Calculated properties

monoclinic Ga2S3 (Cc), +2.25% shear strain between [001] and [010]; PBEsol; hole mass (harmonic mean over directions) 0.658 m_e; energy relative to the unstrained cell 0.862 meV/atom; shear stress 0.569 GPa
Ir2As3N (P21); r2SCAN; density 10.93 g/cm³; mean distance to the nearest neighbour 2.210 Å; lattice constant a 5.784 Å; lattice constant b 5.893 Å; lattice constant c 5.962 Å; β of the conventional cell 111.3 °
Pt1 W8 (I4/mmm, No. 139); r2SCAN; volume 16.0 Å³ per atom
F3 In1 (R-3c, No. 167), (0001)-plane biaxial strain: +1.5%, cell clamped out of plane; optB88-vdW; energy relative to the unstrained cell 0.328 meV/atom; mean in-plane stress, positive in tension 0.637 GPa
KIn3Sb2Te2 (P-4m2); SCAN+rVV10; theoretical smallest direct gap 0.240 eV
Ir4NiCu (P3m1); TM (remark: doubtful: the cell isn't fully relaxed); formation energy 0.11 eV per atom
B5 Ga1 N3 P3 (Cm, No. 8); PET-OMAD-S (machine-learned potential); formation energy -0.29 eV per atom
Co1 Ni3 V2 (P4/mmm, No. 123); HSE06 (remark: doubtful: the cell isn't fully relaxed); volume 11.4 Å³ per atom
Ag1 Pd1 Pt1 Zn1 (I4/mmm, No. 139); HSE06; theoretical band gap 0.00 eV
LaAgSeSO8 (P3m1), -2.4% biaxial strain in the (0001) plane; PET-MAD-S 1.6 (machine-learned potential); volume 15.4 Å³ per atom
Al1 S4 W1 (Pmmm, No. 47); PET-OMAD-S (machine-learned potential) (remark: without LO-TO splitting); highest zone-center phonon frequency 481 cm⁻¹
Ca6 Li1 N3 Na2 Se3 (C2/m, No. 12), under biaxial strain of +3% in the (100) plane; PBEsol; volume 20.3 Å³ per atom
Mn2 Nb1 S4 (C2/m, No. 12), constrained to the Mn2VS4 lattice; PBEsol+DMFT; theoretical band gap 0.00 eV
As3 P1 Sn4 (Pm-3m, No. 221); r²SCAN+SOC; theoretical band gap 0.00 eV
Sc4TiMnPt6 (P-3m1); PET-OMat-S (machine-learned potential); lowest optical phonon at the zone centre (negative if imaginary) 21.86 cm⁻¹
cubic perovskite BaNbO3, under biaxial strain of -1% in the (110) plane; PET-OMAD-S (machine-learned potential); volume 13.4 Å³ per atom [measured: unstrained BaNbO3 (Pm-3m): volume 13.18 Å³/atom (diffraction)]
Cd1 Cs4 Mg1 Sn2 (C2/m, No. 12); PET-MAD-S 1.6+D3(BJ) (machine-learned potential); bulk modulus 11 GPa
Cr3Ge (Pm-3n); r2SCAN; reflectance at 589 nm 67.21 %; refractive index at 589 nm 4.354; refractive index at 193 nm 1.665; extinction coefficient at 193 nm 1.983
Ca2 O3 Zn1 (Immm, No. 71); r²SCAN+D3(BJ) (remark: doubtful); hole mass (harmonic mean over directions) 1.376 m_e
Mo1 O8 V2 (Cmm2, No. 35), +1.5% axial strain along [100] at fixed cross-section; DD-r²SCANH; theoretical smallest direct gap 2.722 eV
Au1 Bi1 S2 (R-3m, No. 166); PBEsol; volume 20.8 Å³ per atom
Cd5 La1 Sr4 (P4/mmm, No. 123); MACE-MPA-0 (machine-learned potential); lowest optical phonon at the zone centre (negative if imaginary) 30.64 cm⁻¹
Ag1 Hg2 In1 S4 (Pmn2_1, No. 31); r2SCAN; hole mass (harmonic mean over directions) 0.184 m_e
La5 Pb3 Zn1 (P6_3/mcm, No. 193); r2SCAN; density of states within about 0.4 eV of the Fermi level 1.021 states/eV per atom